Crystal	Symmetry	System	measured	Functional	Remark	Result
MoZn	I4/mmm	under biaxial strain of +1% in the (100) plane	-	PET-OMAD-S (machine-learned potential)	-	energy difference ΔE with respect to the unstrained lattice 2.707 meV/atom; avg. in-plane stress (+ = tension) 2.915 GPa
BaGa2B2O7	R32	-	-	DFT (PBEsol)	-	frequency of the lowest Γ-point optical mode (negative values denote imaginary frequencies) -64.88 cm⁻¹
cubic perovskite barium zirconate	-	under biaxial strain of -2% in the (110) plane	unstrained BaZrO3 (Pm-3m): volume = 14.73 Å³/atom (diffraction)	vdW-DF-C09	-	average volume per atom 14.3 A^3/atom
wolframite-type gallium tantalate	P2/c	(001) plane strained biaxially by +3%, remaining dimensions unchanged	-	SG4	doubtful	orientationally averaged effective hole mass (harmonic average) 2.506 mₑ
TaRuPd4	F-43m	-	-	LAK	-	net magnetic moment μ 0.26 μB/atom
C4H16Cl6N2Pt	Immm	under uniaxial strain of -2.4% in the [100] direction, other dimensions fixed	-	B3LYP	-	computed band gap Eg 3.87 eV
LaCuSe2	P63/mmc	-	-	DFT (PBEsol)	-	E_f -1.08 eV per atom
ordered Sc0.5Ga0.5N	R-3m	-	-	TPSS	-	average volume per atom 10.6 A^3/atom